When BIBO (BiB3O6) is calculated with RPBE (remark: it relaxed far from the starting structure), the bulk modulus B_0 is 47 GPa. In experiments on BiB3O6 (C2), the bulk modulus is 38 GPa (high-pressure powder XRD). When ZrSiS [P4/nmm, No. 129] is calculated with r2SCAN0, the bulk modulus B_0 is 143 GPa. Experimentally, ZrSiS (P4/nmm) has a bulk modulus of 141 GPa (tetragonal PbFCl-type, high-pressure synchrotron XRD).